First-principles data

[PET-OMat-S (machine-learned potential)] layered α-lithium aluminate, -3% uniaxial strain along [0001]: wavenumber of the lowest-lying optical phonon at the Brillouin zone centre (negative if imaginary) = 266.8 cm-1, orientation-averaged phonon thermal conductivity at 300 K = 22.32 W/m·K, lattice thermal conductivity κ_⊥ (normal to c) at 300 K = 27.82 W/m·K, κ_L,c(300 K) = 11.32 W/m·K, directionally averaged lattice thermal conductivity at 300 K without isotope scattering = 23.18 W/m·K [observed: unstrained LiAlO2 (P41212): thermal conductivity = 13.5 W/(m K) (300 K, experimental value quoted from Ortiz et al.)]
[CHGNet 0.3.0 (machine-learned potential)] Ta [Im-3m]: cell volume per atom = 18 Å3/atom [observed: volume = 18.06 Å³/atom (diffraction)]
[PET-OMAD-S (machine-learned potential)] B1 calcium selenide, at 1 GPa (remark: without LO-TO splitting): highest optical phonon frequency at Γ = 187 cm-1 [observed: CaSe (Fm-3m) at ambient pressure: highest zone-centre phonon = 168 cm⁻¹ (single crystal, infrared reflection)]
[GGA-PBEsol] cubic boron arsenide [F-43m], -2.25% uniaxial strain along [110], other dimensions held: ⟨d_NN⟩ = 2.044 Å, shortest bond length from B to its first coordination sphere = 2.044 Å, longest B bond length in the first coordination shell = 2.062 Å
[GGA-PBEsol] AlB2N3 [I-4m2]: wavenumber of the lowest-lying optical phonon at the Brillouin zone centre (negative if imaginary) = 330.2 cm-1, orientation-averaged phonon thermal conductivity at 300 K = 190.0 W/m·K, lattice thermal conductivity κ_⊥ (normal to c) at 300 K = 219.8 W/m·K, directionally averaged lattice thermal conductivity at 300 K without isotope scattering = 202.8 W/m·K
[optB88-vdW] CsCl-type RuSi [Pm-3m]: formation energy per atom = -0.4 eV per atom [observed: RuSi (phase not stated): formation enthalpy = -15.9 kcal/mol (298 K)]
[TPSS] CaPd2As2 [I4/mmm], on the lattice of SrPd2As2: DOS within ~0.2 eV of E_F = 0.392 states/eV per atom
[PET-OMAD-S (machine-learned potential)] CaRh2P2 [I4/mmm]: shear modulus (VRH average) = 76.16 GPa, Hill-averaged Young's modulus = 193.4 GPa, elastic stiffness coefficient c11 = 225.4 GPa, elastic stiffness coefficient c12 = 94.48 GPa, elastic stiffness coefficient c13 = 96.25 GPa, elastic stiffness coefficient c33 = 237.5 GPa
[PET-MAD-S 1.6 (machine-learned potential)] zinc-blende CdS [F-43m]: cell volume per atom = 25 Å3/atom [observed: volume = 24.81 Å³/atom (diffraction)]
[GGA-PBEsol] BaLi [Pm-3m]: DOS within ~0.2 eV of E_F = 1.325 states/eV per atom, mean Fermi velocity ⟨v_F⟩ = 3.964 10⁵ m/s, orientationally averaged unscreened plasma frequency = 3.926 eV, mean ρ_0 × λ over crystal directions = 13.01 10⁻¹⁶ Ω m²
[rev-vdW-DF2] TiGe3 [I4/mmm]: formation energy per atom = -0.1 eV per atom
[GGA-PBEsol] AlN (aluminum nitride), +1.5% uniaxial strain along [1-100]: average strain perpendicular to the loading direction = -0.380 %